Benchmark for perovskite NaSbO3 (Pnma)

Volume
- measured: 11.21 Å³/atom (diffraction)
- calculated, DFT (r2SCAN): 11.3 Å³/atom
- calculated, hybrid DFT (HSE06): 11.26 Å³/atom
- calculated, r2SCAN+rVV10: 11.19 Å³/atom
- calculated, PET-MAD-S 1.6 (machine-learned potential): 11.3 Å³/atom
- calculated, PET-OMat-S (machine-learned potential): 11.8 Å³/atom
- calculated, DFT (PBE): 11.82 Å³/atom
- calculated, SevenNet-0 (machine-learned potential): 11.8 Å³/atom
- calculated, DFT (PBEsol): 11.48 Å³/atom